First-principles data

ISSb (Pnma, #62); PBE+D3(BJ); ΔH$_{f}$ -0.56 eV atom⁻¹; vs measured: ISSb (phase not stated): formation enthalpy -0.367 eV/atom (vapour pressure measurement)
BeTe (F$\bar{4}$3m, #216), Se replacing Te, site fraction 1/16; DFT (r2SCAN); unit cell dimension a 5.632 Å; ⟨d⟩ from the doped site to its 4 NNs 2.293 Å; change in average atomic volume -1.588 %
PbSSeSn(11$\bar{2}$0) surface (R3m, #160), 4.2 Å thin film; PET-MAD-S 1.6 (machine-learned potential); E$_{surf}$ 0.16 J/m2
α-cristobalite SiO2 (P41212), (001) surface, 10.6 Å film; DFT (PBEsol); calculated direct gap E$_{g}$,dir 3.756 eV; vs measured: bulk SiO2 (P42/mnm): optical gap 8.75 eV (single crystal, 290 K, optical absorption threshold)
AlAs$_{3}$GaIn (Imm2, #44); DFT (PBEsol); unit cell dimension a 4.103 Å; b lattice parameter 4.111 Å; lattice parameter c 17.43 Å; crystal density 4.927 g cm⁻³; average nearest-neighbor distance 2.491 Å; shortest interatomic contact 2.465 Å
β-Ge$_{3}$N$_{4}$(0001) surface, 4.6 Å thin film; DFT (PBE) (remark: doubtful: it includes the strain energy of another functional's geometry); E$_{surf}$ 1.99 J/m2
AuPb$_{4}$Rh (I422, #97); DFT (PBEsol); D(E) averaged from about 0.4 eV below to about 0.4 eV above E$_{F}$ 0.501 states/eV per atom
Ni$_{3}$Sn(0001) surface (P6$_{3}$/mmc, #194), 6.3 Å thin film; DFT (r2SCAN); E$_{vac}$ − E$_{F}$ 4.75 eV
GaSb (I-4m2), (100) surface, 8.2 Å film; DFT (r2SCAN); average nearest-neighbor distance 2.798 Å; slab thickness between the outermost nuclei 5.649 Å; shortest interatomic contact 2.758 Å
ZrGeSb (P4/nmm), neutral Ge vacancy, 24-atom cell, from the pure elements; DFT-LDA; formation energy 2.16 eV
B$_{4}$CoFe$_{3}$Ni$_{4}$ (Amm2, #38); DFT (r2SCAN); crystal density 7.913 g cm⁻³; average nearest-neighbor distance 2.098 Å; unit cell dimension a 4.166 Å; b lattice parameter 7.249 Å; lattice parameter c 7.011 Å; average bond length from Fe to its 15 closest atoms 2.479 Å
B$_{4}$MgSc (Immm, #71); DFT (PBE); D(E) averaged from about 0.4 eV below to about 0.4 eV above E$_{F}$ 0.202 states/eV per atom; shear modulus (VRH average) 157.6 GPa; VRH Young's modulus 361.2 GPa; Γ-point frequency of the computational cell's topmost phonon branch 773.9 cm-1; direction-averaged ω$_{p}$ 3.491 eV; directionally averaged resistivity–mean free path product 22.13 10⁻¹⁶ Ω m²
GeSi5 (P3m1), (11-20) surface, 3.9 Å film, hydrogen-capped; DFT (PBE); γ (relative to bulk and molecular H$_{2}$) 0.151 J/m2
Si2CGe (Pmn21); MACE-MPA-0 (machine-learned potential); ΔH$_{f}$ 0.21 eV atom⁻¹
Al$_{2}$NbRu$_{4}$Ti (R$\bar{3}$m, #166), neutral Ru-on-Ti antisite defect, periodic cell with 32 atoms; DFT (PBEsol) (remark: doubtful); D(E) averaged from about 0.4 eV below to about 0.4 eV above E$_{F}$ 0.465 states/eV per atom
AuHO$_{2}$ (Pmn2$_{1}$, #31), two-dimensional crystal, 5-layer stack; HSE06@PBE; calculated direct gap E$_{g}$,dir 2.971 eV
HfO$_{8}$Si$_{3}$ (Immm, #71); LAK (remark: doubtful: it includes the strain energy of another functional's geometry); mixing energy relative to SiO$_{2}$ and HfO$_{2}$ in the P42/mnm structure 178.4 meV atom⁻¹
Li2RhGa (F-43m), (110) surface, 4.2 Å film; DFT (PBEsol); average nearest-neighbor distance 2.507 Å; slab thickness between the outermost nuclei 3.071 Å; shortest interatomic contact 2.403 Å
ZrGa2-type Al$_{2}$Ti(010) surface, 12.1 Å thin film; EAM (force field); E$_{surf}$ 1.09 J/m2
CdGa$_{2}$O$_{4}$ spinel, neutral Ga-site vacancy, periodic cell with 28 atoms; DFT (r2SCAN); total spin magnetic moment of the cell 3 μ_B; largest local magnetic moment (spin contribution) 0.417 μ_B
Mg7CdZn2S6Se4 (P1); DFT (r2SCAN); ΔH$_{f}$ -1.35 eV atom⁻¹
D011 Al$_{3}$Ni(010) surface, 7.4 Å thin film; EAM (force field); E$_{surf}$ 1.44 J/m2
NbS$_{4}$W (P$\bar{6}$m2, #187), neutral W-on-Nb antisite defect, periodic cell with 24 atoms; PBE+D3(BJ); D(E) averaged from about 0.4 eV below to about 0.4 eV above E$_{F}$ 0.284 states/eV per atom
Cd$_{6}$S$_{3}$Se$_{2}$Te (Cm, #8); PBE+D3; calculated widest band gap in the vicinity of the Fermi level 0.691 eV; calculated HOMO-LUMO gap 0.691 eV